Computed values

When scandium pyrosilicate (P2<sub>1</sub>/c, No. 14) is calculated with DFT (r2SCAN), the a-axis lattice thermal conductivity at 300 K (r2SCAN, phonon BTE) is 7.98 W/(m K), the phonon thermal conductivity along b at 300 K from r²SCAN Boltzmann transport calculations is 7.55 W/(m K), the lattice contribution to the c-axis thermal conductivity at 300 K from Boltzmann transport theory at the r2SCAN level is 8.22 W/(m K), the phonon mean-free-path at a normalised accumulated thermal conductivity of 0.5 at 300 K (Peierls–Boltzmann equation, r²SCAN) is 48.4 nm, the Tr(κ<sub>L</sub>)/3 of the isotopically pure material at 300 K (BTE, r2SCAN functional) is 7.98 W/(m K) and the four-phonon contribution to the total scattering rate of heat-carrying phonons at 300 K (BTE, r2SCAN) is 9.0 %. When Sc2Si2O7 (C2/m) is measured, the thermal conductivity is 9.3 W/(m K) (polycrystal, 295 K, steady-state thermoreflectance). We ran DFT (r2SCAN) on LiBaSb (P6<sub>3</sub>/mmc, No. 194) and found that its a-axis lattice thermal conductivity at 300 K (r2SCAN, phonon BTE) is 3.67 W/(m K), its phonon thermal conductivity along b at 300 K from r²SCAN Boltzmann transport calculations is 3.67 W/(m K), its lattice contribution to the c-axis thermal conductivity at 300 K from Boltzmann transport theory at the r2SCAN level is 3.15 W/(m K), its phonon mean-free-path at a normalised accumulated thermal conductivity of 0.5 at 300 K (Peierls–Boltzmann equation, r²SCAN) is 24.8 nm, its Tr(κ<sub>L</sub>)/3 of the isotopically pure material at 300 K (BTE, r2SCAN functional) is 3.59 W/(m K) and its four-phonon contribution to the total scattering rate of heat-carrying phonons at 300 K (BTE, r2SCAN) is 26.3 %. We ran DFT (r2SCAN) on LiNbO3-type zinc tin trioxide (R3c, No. 161) and found that its a-axis lattice thermal conductivity at 300 K (r2SCAN, phonon BTE) is 7.70 W/(m K), its phonon thermal conductivity along b at 300 K from r²SCAN Boltzmann transport calculations is 7.70 W/(m K), its lattice contribution to the c-axis thermal conductivity at 300 K from Boltzmann transport theory at the r2SCAN level is 8.80 W/(m K), its phonon mean-free-path at a normalised accumulated thermal conductivity of 0.5 at 300 K (Peierls–Boltzmann equation, r²SCAN) is 63.0 nm, its Tr(κ<sub>L</sub>)/3 of the isotopically pure material at 300 K (BTE, r2SCAN functional) is 8.16 W/(m K) and its four-phonon contribution to the total scattering rate of heat-carrying phonons at 300 K (BTE, r2SCAN) is 12.5 %. We ran r2SCAN+rVV10 on In4SbAs3 (P-43m) (remark: without scattering by electrons) and found that its a-axis lattice thermal conductivity at 300 K (r2SCAN, phonon BTE) is 14.33 W/(m K), its phonon thermal conductivity along b at 300 K from r²SCAN Boltzmann transport calculations is 14.33 W/(m K), its lattice contribution to the c-axis thermal conductivity at 300 K from Boltzmann transport theory at the r2SCAN level is 14.33 W/(m K), its Tr(κ<sub>L</sub>)/3 of the isotopically pure material at 300 K (BTE, r2SCAN functional) is 14.36 W/(m K) and its phonon thermal conductivity κ<sub>ph</sub> in the direction where it is highest, from the Boltzmann equation with r2SCAN at 300 K is 14.33 W/(m K). When Ba4Zr3O10 (I4/mmm) is calculated with DFT (r2SCAN), the a-axis lattice thermal conductivity at 300 K (r2SCAN, phonon BTE) is 3.54 W/(m K), the phonon thermal conductivity along b at 300 K from r²SCAN Boltzmann transport calculations is 3.54 W/(m K), the lattice contribution to the c-axis thermal conductivity at 300 K from Boltzmann transport theory at the r2SCAN level is 2.06 W/(m K), the phonon mean-free-path at a normalised accumulated thermal conductivity of 0.5 at 300 K (Peierls–Boltzmann equation, r²SCAN) is 2.9 nm, the Tr(κ<sub>L</sub>)/3 of the isotopically pure material at 300 K (BTE, r2SCAN functional) is 3.06 W/(m K) and the four-phonon contribution to the total scattering rate of heat-carrying phonons at 300 K (BTE, r2SCAN) is 19.8 %. When Cs<sub>2</sub>Cu<sub>2</sub>TiSe<sub>4</sub> (P4<sub>2</sub>/mcm, No. 132) is calculated with DFT (r2SCAN), the a-axis lattice thermal conductivity at 300 K (r2SCAN, phonon BTE) is 1.62 W/(m K), the phonon thermal conductivity along b at 300 K from r²SCAN Boltzmann transport calculations is 1.62 W/(m K), the lattice contribution to the c-axis thermal conductivity at 300 K from Boltzmann transport theory at the r2SCAN level is 1.02 W/(m K), the phonon mean-free-path at a normalised accumulated thermal conductivity of 0.5 at 300 K (Peierls–Boltzmann equation, r²SCAN) is 17.1 nm, the Tr(κ<sub>L</sub>)/3 of the isotopically pure material at 300 K (BTE, r2SCAN functional) is 1.44 W/(m K) and the four-phonon contribution to the total scattering rate of heat-carrying phonons at 300 K (BTE, r2SCAN) is 15.0 %. When stannite Cu2CdSiTe4 (I-42m) is calculated with DFT (r2SCAN), the a-axis lattice thermal conductivity at 300 K (r2SCAN, phonon BTE) is 5.28 W/(m K), the phonon thermal conductivity along b at 300 K from r²SCAN Boltzmann transport calculations is 5.28 W/(m K), the lattice contribution to the c-axis thermal conductivity at 300 K from Boltzmann transport theory at the r2SCAN level is 4.12 W/(m K), the phonon mean-free-path at a normalised accumulated thermal conductivity of 0.5 at 300 K (Peierls–Boltzmann equation, r²SCAN) is 114.2 nm, the Tr(κ<sub>L</sub>)/3 of the isotopically pure material at 300 K (BTE, r2SCAN functional) is 4.97 W/(m K) and the four-phonon contribution to the total scattering rate of heat-carrying phonons at 300 K (BTE, r2SCAN) is 17.0 %. When Cd6RhO8 (Fm-3m) is calculated with DFT (r2SCAN) (remark: without scattering by electrons or spins), the a-axis lattice thermal conductivity at 300 K (r2SCAN, phonon BTE) is 4.64 W/(m K), the phonon thermal conductivity along b at 300 K from r²SCAN Boltzmann transport calculations is 4.64 W/(m K), the lattice contribution to the c-axis thermal conductivity at 300 K from Boltzmann transport theory at the r2SCAN level is 4.64 W/(m K), the Tr(κ<sub>L</sub>)/3 of the isotopically pure material at 300 K (BTE, r2SCAN functional) is 4.70 W/(m K) and the phonon thermal conductivity κ<sub>ph</sub> in the direction where it is highest, from the Boltzmann equation with r2SCAN at 300 K is 4.64 W/(m K). We ran r2SCAN+rVV10 on CuInTeS (I2<sub>1</sub>2<sub>1</sub>2<sub>1</sub>, No. 24) and found that its a-axis lattice thermal conductivity at 300 K (r2SCAN, phonon BTE) is 6.07 W/(m K), its phonon thermal conductivity along b at 300 K from r²SCAN Boltzmann transport calculations is 5.79 W/(m K), its lattice contribution to the c-axis thermal conductivity at 300 K from Boltzmann transport theory at the r2SCAN level is 4.57 W/(m K), its phonon mean-free-path at a normalised accumulated thermal conductivity of 0.5 at 300 K (Peierls–Boltzmann equation, r²SCAN) is 100.6 nm, its Tr(κ<sub>L</sub>)/3 of the isotopically pure material at 300 K (BTE, r2SCAN functional) is 5.54 W/(m K) and its 4-phonon to total scattering rate ratio τ<sub>4ph</sub>⁻¹/τ<sub>tot</sub>⁻¹ for heat-carrying modes at 300 K (r2SCAN with dispersion correction) is 19.5 %. We ran DFT (r2SCAN) on strontium orthogermanate (I4/mmm, No. 139) and found that its a-axis lattice thermal conductivity at 300 K (r2SCAN, phonon BTE) is 10.28 W/(m K), its phonon thermal conductivity along b at 300 K from r²SCAN Boltzmann transport calculations is 10.28 W/(m K), its lattice contribution to the c-axis thermal conductivity at 300 K from Boltzmann transport theory at the r2SCAN level is 8.40 W/(m K), its phonon mean-free-path at a normalised accumulated thermal conductivity of 0.5 at 300 K (Peierls–Boltzmann equation, r²SCAN) is 46.1 nm, its Tr(κ<sub>L</sub>)/3 of the isotopically pure material at 300 K (BTE, r2SCAN functional) is 9.71 W/(m K) and its four-phonon contribution to the total scattering rate of heat-carrying phonons at 300 K (BTE, r2SCAN) is 4.9 %. We ran DFT (r2SCAN) on Cu<sub>2</sub>MgSiTeSe<sub>3</sub> (Cm, No. 8) and found that its a-axis lattice thermal conductivity at 300 K (r2SCAN, phonon BTE) is 4.24 W/(m K), its phonon thermal conductivity along b at 300 K from r²SCAN Boltzmann transport calculations is 4.77 W/(m K), its lattice contribution to the c-axis thermal conductivity at 300 K from Boltzmann transport theory at the r2SCAN level is 4.11 W/(m K), its phonon mean-free-path at a normalised accumulated thermal conductivity of 0.5 at 300 K (Peierls–Boltzmann equation, r²SCAN) is 143.3 nm, its Tr(κ<sub>L</sub>)/3 of the isotopically pure material at 300 K (BTE, r2SCAN functional) is 4.44 W/(m K) and its four-phonon contribution to the total scattering rate of heat-carrying phonons at 300 K (BTE, r2SCAN) is 14.0 %. When KNbSe2 (P63/mmc) is calculated with r2SCAN+rVV10, the a-axis lattice thermal conductivity at 300 K (r2SCAN, phonon BTE) is 9.55 W/(m K), the phonon thermal conductivity along b at 300 K from r²SCAN Boltzmann transport calculations is 9.55 W/(m K), the lattice contribution to the c-axis thermal conductivity at 300 K from Boltzmann transport theory at the r2SCAN level is 5.40 W/(m K), the phonon mean-free-path at a normalised accumulated thermal conductivity of 0.5 at 300 K (Peierls–Boltzmann equation, r²SCAN) is 20.5 nm, the Tr(κ<sub>L</sub>)/3 of the isotopically pure material at 300 K (BTE, r2SCAN functional) is 8.40 W/(m K) and the four-phonon contribution to the total scattering rate of heat-carrying phonons at 300 K (BTE, r2SCAN) is 6.5 %. When PbSnTe<sub>2</sub> (R-3m, No. 166) is calculated with r2SCAN+rVV10, the a-axis lattice thermal conductivity at 300 K (r2SCAN, phonon BTE) is 1.13 W/(m K), the phonon thermal conductivity along b at 300 K from r²SCAN Boltzmann transport calculations is 1.13 W/(m K), the lattice contribution to the c-axis thermal conductivity at 300 K from Boltzmann transport theory at the r2SCAN level is 1.10 W/(m K), the phonon mean-free-path at a normalised accumulated thermal conductivity of 0.5 at 300 K (Peierls–Boltzmann equation, r²SCAN) is 2.9 nm, the Tr(κ<sub>L</sub>)/3 of the isotopically pure material at 300 K (BTE, r2SCAN functional) is 1.13 W/(m K) and the 4-phonon to total scattering rate ratio τ<sub>4ph</sub>⁻¹/τ<sub>tot</sub>⁻¹ for heat-carrying modes at 300 K (r2SCAN with dispersion correction) is 19.6 %. Measurements on Pb0.5Sn0.5Te (alloy, Fm-3m) find a thermal conductivity of 0.77 W/(m K) (295 K, less the electrons' part). We ran DFT (r2SCAN) on La<sub>3</sub>NS<sub>3</sub> (Pnma, No. 62) and found that its a-axis lattice thermal conductivity at 300 K (r2SCAN, phonon BTE) is 1.30 W/(m K), its phonon thermal conductivity along b at 300 K from r²SCAN Boltzmann transport calculations is 3.60 W/(m K), its lattice contribution to the c-axis thermal conductivity at 300 K from Boltzmann transport theory at the r2SCAN level is 1.40 W/(m K), its phonon mean-free-path at a normalised accumulated thermal conductivity of 0.5 at 300 K (Peierls–Boltzmann equation, r²SCAN) is 14.8 nm, its Tr(κ<sub>L</sub>)/3 of the isotopically pure material at 300 K (BTE, r2SCAN functional) is 2.11 W/(m K) and its four-phonon contribution to the total scattering rate of heat-carrying phonons at 300 K (BTE, r2SCAN) is 5.4 %. When Hf<sub>3</sub>MoN<sub>6</sub> (Cmc2<sub>1</sub>, No. 36) is calculated with DFT (r2SCAN), the a-axis lattice thermal conductivity at 300 K (r2SCAN, phonon BTE) is 6.77 W/(m K), the phonon thermal conductivity along b at 300 K from r²SCAN Boltzmann transport calculations is 4.37 W/(m K), the lattice contribution to the c-axis thermal conductivity at 300 K from Boltzmann transport theory at the r2SCAN level is 7.33 W/(m K), the phonon mean-free-path at a normalised accumulated thermal conductivity of 0.5 at 300 K (Peierls–Boltzmann equation, r²SCAN) is 46.6 nm, the Tr(κ<sub>L</sub>)/3 of the isotopically pure material at 300 K (BTE, r2SCAN functional) is 6.19 W/(m K) and the four-phonon contribution to the total scattering rate of heat-carrying phonons at 300 K (BTE, r2SCAN) is 4.0 %. When AlSiSe<sub>3</sub> (P-31m, No. 162) is calculated with r2SCAN+D4, the a-axis lattice thermal conductivity at 300 K (r2SCAN, phonon BTE) is 10.86 W/(m K), the phonon thermal conductivity along b at 300 K from r²SCAN Boltzmann transport calculations is 10.86 W/(m K), the lattice contribution to the c-axis thermal conductivity at 300 K from Boltzmann transport theory at the r2SCAN level is 1.31 W/(m K), the four-phonon contribution to the total scattering rate of heat-carrying phonons at 300 K (BTE, r2SCAN) is 3.9 %, the phonon mean-free-path at a normalised accumulated thermal conductivity of 0.5 at 300 K (Peierls–Boltzmann equation, r²SCAN) is 55.9 nm and the Tr(κ<sub>L</sub>)/3 of the isotopically pure material at 300 K (BTE, r2SCAN functional) is 7.87 W/(m K).